Compound & Symmetry & experiment & Functional & Atomic volume [Å³ per atom] \\
\hline
trigonal W$_{2}$NaRb$_{3}$O$_{8}$ & P$\bar{3}$m1, trigonal & - & r2SCAN+rVV10 & 18 \\
monoclinic BeHg$_{2}$Te$_{3}$ & Cc, monoclinic & - & r2SCAN+rVV10 & 30 \\
cubic perovskite CaNbO3 & Pm-3m & - & r2SCAN+rVV10 & 13 \\
triclinic Cr$_{8}$AlY$_{7}$Te$_{8}$O$_{48}$ & P$\bar{1}$, triclinic & - & r2SCAN+U & 12 \\
tetragonal Al$_{4}$FeMn & P4/mmm, tetragonal & - & r2SCAN & 13 \\
AgCd3InS5 & P1 & - & r2SCAN+rVV10 & 25 \\
tetragonal AlNiTa$_{4}$ & P4/mcc, tetragonal & - & r2SCAN & 16 \\
ZnAsS3 & C2/m & - & r2SCAN+rVV10 & 21 \\
orthorhombic PtHfSi & Pnma, orthorhombic & volume = 15.91 Å³/atom (diffraction) & LDA & 15 \\
tetragonal CrPdSbO$_{6}$ & P4$_{2}$nm, tetragonal & - & r2SCAN & 11 \\
monoclinic Ir$_{3}$Ag$_{4}$BS$_{8}$O$_{32}$ & C2/m, monoclinic & - & HSE06 & 13 \\
BaSbF5 & Pbcm & volume = 17.44 Å³/atom (diffraction) & r2SCAN & 18 \\